DFT results

FeAg [P4/mmm], on the lattice of FePt; PBE; elastic stiffness constant C$_{12}$: 102.9 GPa; elastic stiffness constant C$_{13}$: 153.0 GPa; elastic stiffness constant C$_{33}$: 216.6 GPa; elastic stiffness constant C$_{44}$: 99.28 GPa; maximum local spin moment: 2.786 μB
nickel; PBE; elastic stiffness constant C$_{12}$: 165.6 GPa; elastic stiffness constant C$_{44}$: 133.4 GPa; maximum local spin moment: 0.671 μB; isotropic Poisson ratio (VRH): 0.296; v$_{L}$ (polycrystal): 6.120 km s⁻¹; transverse wave speed c$_{T}$ in a polycrystalline solid: 3.293 km s⁻¹ [lab value: C12 153 GPa (298 K), C44 123.5 GPa (fcc, single crystal, 300 K, adiabatic), ordered moment 0.6 μB (for Ni, reduced to saturation at 0 K), Poisson's ratio 0.3 (fcc, 298 K), longitudinal speed of sound 6040 m/s (298 K), transverse speed of sound 3 km/s (298 K)]
β-cobalt metal; r2SCAN; elastic stiffness constant C$_{12}$: 169.9 GPa; elastic stiffness constant C$_{44}$: 160.6 GPa; maximum local spin moment: 1.907 μB; isotropic Poisson ratio (VRH): 0.284; v$_{L}$ (polycrystal): 6.190 km s⁻¹; transverse wave speed c$_{T}$ in a polycrystalline solid: 3.402 km s⁻¹ [lab value: C12 160 GPa (298 K), C44 92 GPa (298 K), Poisson's ratio 0.337 (β (fcc), 298 K); Co (P63/mmc): longitudinal speed of sound 5.73 km/s (polycrystal), transverse speed of sound 3000 m/s; Co (cubic close-packed (fcc), nanocrystalline, Fm-3m): ordered moment 1.8 μB (film, 21.6 nm, for Co, 300 K, SQUID magnetometry)]
L21 TiCo$_{2}$Mn; r2SCAN (remark: doubtful); elastic stiffness constant C$_{12}$: 121.1 GPa; elastic stiffness constant C$_{44}$: 121.9 GPa; maximum local spin moment: 3.347 μB; isotropic Poisson ratio (VRH): 0.257; v$_{L}$ (polycrystal): 6.364 km s⁻¹; transverse wave speed c$_{T}$ in a polycrystalline solid: 3.641 km s⁻¹
Heusler MnCo$_{2}$Si; PBEsol; elastic stiffness constant C$_{12}$: 195.3 GPa; elastic stiffness constant C$_{44}$: 160.0 GPa; maximum local spin moment: 2.848 μB; isotropic Poisson ratio (VRH): 0.292; v$_{L}$ (polycrystal): 7.263 km s⁻¹; transverse wave speed c$_{T}$ in a polycrystalline solid: 3.939 km s⁻¹ [lab value: ordered moment 3.6 μB (L21, for Mn)]
Mn3Si [Pm-3m]; PW91; elastic stiffness constant C$_{12}$: 171.1 GPa; elastic stiffness constant C$_{44}$: 135.0 GPa; maximum local spin moment: 1.742 μB; isotropic Poisson ratio (VRH): 0.365 [lab value: Mn3Si (Fm-3m): ordered moment 1.72 μB (single crystal, for Mn, single-crystal neutron diffraction)]
B2 MnNi; LDA; elastic stiffness constant C$_{12}$: 181.0 GPa; elastic stiffness constant C$_{44}$: 120.5 GPa; maximum local spin moment: 3.315 μB; isotropic Poisson ratio (VRH): 0.366
cubic In1 Mg2 Mn1 [Fm-3m]; PBE; elastic stiffness constant C$_{12}$: 47.29 GPa; elastic stiffness constant C$_{44}$: 39.43 GPa; maximum local spin moment: 3.725 μB; isotropic Poisson ratio (VRH): 0.376
tetragonal Co1 Ru1 [P4/mmm]; PBEsol; elastic stiffness constant C$_{12}$: 140.0 GPa; elastic stiffness constant C$_{13}$: 224.5 GPa; elastic stiffness constant C$_{33}$: 468.2 GPa; elastic stiffness constant C$_{44}$: 235.1 GPa; maximum local spin moment: 0.371 μB; isotropic Poisson ratio (VRH): 0.254
α-elemental iron; revTPSS; elastic stiffness constant C$_{12}$: 176.2 GPa; elastic stiffness constant C$_{44}$: 118.6 GPa; maximum local spin moment: 2.122 μB; isotropic Poisson ratio (VRH): 0.309; v$_{L}$ (polycrystal): 6.499 km s⁻¹; transverse wave speed c$_{T}$ in a polycrystalline solid: 3.416 km s⁻¹ [lab value: C12 136 GPa (bcc, single crystal, 300 K, adiabatic), C44 112 GPa (α, single crystal, 293 K, ultrasonic), ordered moment 2.2 μB (for Fe, neutron scattering), Poisson's ratio 0.29 (Armco iron), longitudinal speed of sound 5.85 km/s (plate (bulk) velocity), transverse speed of sound 3224 m/s (293 K, soft iron)]
γ′-AlCo$_{3}$; PBE; elastic stiffness constant C$_{12}$: 179.2 GPa; elastic stiffness constant C$_{44}$: 93.56 GPa; maximum local spin moment: 1.322 μB; isotropic Poisson ratio (VRH): 0.397
L12 MnPt$_{3}$; PBE; elastic stiffness constant C$_{12}$: 171.7 GPa; elastic stiffness constant C$_{44}$: 113.0 GPa; maximum local spin moment: 3.789 μB; isotropic Poisson ratio (VRH): 0.315; v$_{L}$ (polycrystal): 4.382 km s⁻¹; transverse wave speed c$_{T}$ in a polycrystalline solid: 2.278 km s⁻¹ [lab value: ordered moment 3.64 μB (Cu3Au type, for Mn)]
D03 Mn$_{3}$Ga; PBEsol (remark: not the ground state); elastic stiffness constant C$_{12}$: 196.6 GPa; elastic stiffness constant C$_{44}$: 137.6 GPa; maximum local spin moment: 1.177 μB; isotropic Poisson ratio (VRH): 0.331; v$_{L}$ (polycrystal): 6.261 km s⁻¹; transverse wave speed c$_{T}$ in a polycrystalline solid: 3.147 km s⁻¹ [lab value: Mn3Ga (D0_22, I4/mmm): ordered moment 3.29 μB (for Mn, 2b site, total magnitude, tilted 21 deg from c-axis, neutron diffraction)]
cubic Fe1 Mo1 [Pm-3m]; vdW-DF-cx; elastic stiffness constant C$_{12}$: 228.0 GPa; elastic stiffness constant C$_{44}$: 103.7 GPa; maximum local spin moment: 1.745 μB; isotropic Poisson ratio (VRH): 0.390; v$_{L}$ (polycrystal): 5.780 km s⁻¹; transverse wave speed c$_{T}$ in a polycrystalline solid: 2.454 km s⁻¹
rutile HfO2 [P42/mnm]; PBE (remark: doubtful); elastic stiffness constant C$_{12}$: 179.1 GPa
tetragonal Fe1 O2 Sr1 [P4/mmm]; PBEsol; elastic stiffness constant C$_{12}$: 64.10 GPa; elastic stiffness constant C$_{13}$: 65.05 GPa; elastic stiffness constant C$_{33}$: 155.6 GPa; elastic stiffness constant C$_{44}$: 69.06 GPa; maximum local spin moment: 2.780 μB; isotropic Poisson ratio (VRH): 0.221 [lab value: ordered moment 3.6 μB (for Fe, at 10 K, by neutron diffraction, on a powder)]
cubic manganous sulfide [Fm-3m]; PBE (remark: not the ground state); elastic stiffness constant C$_{12}$: 33.59 GPa; elastic stiffness constant C$_{44}$: 39.85 GPa; maximum local spin moment: 4.734 μB; isotropic Poisson ratio (VRH): 0.228; v$_{L}$ (polycrystal): 5.040 km s⁻¹; transverse wave speed c$_{T}$ in a polycrystalline solid: 2.992 km s⁻¹ [lab value: C12 74 GPa (NaCl structure), C44 52 GPa (NaCl structure), ordered moment 5 μB (α, for Mn, 4.2 K)]
tetragonal Ag1 Al2 Co1 [P4/mmm]; PBEsol; elastic stiffness constant C$_{12}$: 80.56 GPa; elastic stiffness constant C$_{13}$: 116.0 GPa; elastic stiffness constant C$_{33}$: 148.3 GPa; elastic stiffness constant C$_{44}$: 74.93 GPa; maximum local spin moment: 0.534 μB; isotropic Poisson ratio (VRH): 0.306
L10 iron platinum; PBEsol; elastic stiffness constant C$_{12}$: 89.11 GPa; elastic stiffness constant C$_{13}$: 172.7 GPa; elastic stiffness constant C$_{33}$: 346.8 GPa; elastic stiffness constant C$_{44}$: 129.5 GPa; maximum local spin moment: 2.855 μB; isotropic Poisson ratio (VRH): 0.296 [lab value: ordered moment 2.8 μB (for Fe, by neutron diffraction, on a bulk sample)]
L12 Pd3Fe [Pm-3m]; PBE; elastic stiffness constant C$_{12}$: 142.2 GPa; elastic stiffness constant C$_{44}$: 93.88 GPa; maximum local spin moment: 3.255 μB; isotropic Poisson ratio (VRH): 0.324; v$_{L}$ (polycrystal): 4.970 km s⁻¹; transverse wave speed c$_{T}$ in a polycrystalline solid: 2.539 km s⁻¹ [lab value: C44 90 GPa (L12 ordered (Cu3Au type), 80 K), ordered moment 2.73 μB (ordered AuCu3 type, for Fe)]
CoFe [Pm-3m]; AM05; elastic stiffness constant C$_{12}$: 185.9 GPa; elastic stiffness constant C$_{44}$: 153.9 GPa; maximum local spin moment: 2.659 μB; isotropic Poisson ratio (VRH): 0.296; v$_{L}$ (polycrystal): 6.519 km s⁻¹; transverse wave speed c$_{T}$ in a polycrystalline solid: 3.508 km s⁻¹ [lab value: ordered moment 2.9 μB (for Fe)]
HfCoSi [F-43m]; PBEsol; elastic stiffness constant C$_{12}$: 116.6 GPa; elastic stiffness constant C$_{44}$: 38.37 GPa; maximum local spin moment: 0.422 μB; isotropic Poisson ratio (VRH): 0.363; v$_{L}$ (polycrystal): 4.972 km s⁻¹; transverse wave speed c$_{T}$ in a polycrystalline solid: 2.307 km s⁻¹
L12 PtNi$_{3}$ [Pm-3m]; PBEsol; elastic stiffness constant C$_{12}$: 194.5 GPa; elastic stiffness constant C$_{44}$: 143.2 GPa; maximum local spin moment: 0.720 μB; isotropic Poisson ratio (VRH): 0.309; v$_{L}$ (polycrystal): 5.338 km s⁻¹; transverse wave speed c$_{T}$ in a polycrystalline solid: 2.807 km s⁻¹
cubic elemental manganese [Im-3m]; optB88-vdW (remark: not the ground state); elastic stiffness constant C$_{12}$: 235.5 GPa; elastic stiffness constant C$_{44}$: 126.5 GPa; maximum local spin moment: 0.677 μB; isotropic Poisson ratio (VRH): 0.416 [lab value: Mn (I-43m): ordered moment 1.7 μB (for Mn); Mn (cubic): Poisson's ratio 0.24]
L12 PdNi$_{3}$; PBE; elastic stiffness constant C$_{12}$: 149.2 GPa; elastic stiffness constant C$_{44}$: 109.9 GPa; maximum local spin moment: 0.725 μB; isotropic Poisson ratio (VRH): 0.306; v$_{L}$ (polycrystal): 5.513 km s⁻¹; transverse wave speed c$_{T}$ in a polycrystalline solid: 2.914 km s⁻¹
half-Heusler MnPtSb; PBE; elastic stiffness constant C$_{12}$: 97.04 GPa; elastic stiffness constant C$_{44}$: 37.41 GPa; maximum local spin moment: 3.873 μB; isotropic Poisson ratio (VRH): 0.379; v$_{L}$ (polycrystal): 3.821 km s⁻¹; transverse wave speed c$_{T}$ in a polycrystalline solid: 1.688 km s⁻¹ [lab value: ordered moment 4.02 μB (for Mn, XMCD sum rules)]
cubic Ni1 Pd3 [Pm-3m]; PBEsol; elastic stiffness constant C$_{12}$: 176.6 GPa; elastic stiffness constant C$_{44}$: 96.46 GPa; maximum local spin moment: 0.795 μB; isotropic Poisson ratio (VRH): 0.347; v$_{L}$ (polycrystal): 5.090 km s⁻¹; transverse wave speed c$_{T}$ in a polycrystalline solid: 2.461 km s⁻¹
tau-MnAl [P4/mmm]; LDA; elastic stiffness constant C$_{12}$: 56.00 GPa; elastic stiffness constant C$_{13}$: 122.5 GPa; elastic stiffness constant C$_{33}$: 165.8 GPa; elastic stiffness constant C$_{44}$: 140.8 GPa; maximum local spin moment: 2.420 μB [lab value: MnAl (τ, P4/mmm): ordered moment 1.94 μB (for Mn)]
cubic Co3 Fe1 [Pm-3m]; PBE; elastic stiffness constant C$_{12}$: 172.1 GPa; elastic stiffness constant C$_{44}$: 131.2 GPa; maximum local spin moment: 2.605 μB; isotropic Poisson ratio (VRH): 0.313; v$_{L}$ (polycrystal): 6.060 km s⁻¹; transverse wave speed c$_{T}$ in a polycrystalline solid: 3.162 km s⁻¹
L12 Pt$_{3}$Fe [Pm-3m]; PBEsol (remark: not the ground state); elastic stiffness constant C$_{12}$: 212.0 GPa; elastic stiffness constant C$_{44}$: 114.2 GPa; maximum local spin moment: 3.244 μB; isotropic Poisson ratio (VRH): 0.341; v$_{L}$ (polycrystal): 4.509 km s⁻¹; transverse wave speed c$_{T}$ in a polycrystalline solid: 2.217 km s⁻¹ [lab value: ordered moment 3.3 μB (Cu3Au type, for Fe, atomically ordered, neutron diffraction)]
trigonal vanadium(IV) selenide [P-3m1]; PBE+D3(BJ) (remark: not the ground state); elastic stiffness constant C$_{12}$: 12.05 GPa; elastic stiffness constant C$_{13}$: 18.00 GPa; elastic stiffness constant C$_{33}$: 47.96 GPa; elastic stiffness constant C$_{44}$: 24.35 GPa; maximum local spin moment: 0.516 μB; isotropic Poisson ratio (VRH): 0.172
cubic Fe3 Zn1 [Pm-3m]; LDA; elastic stiffness constant C$_{12}$: 186.3 GPa; elastic stiffness constant C$_{44}$: 140.0 GPa; maximum local spin moment: 1.906 μB; isotropic Poisson ratio (VRH): 0.340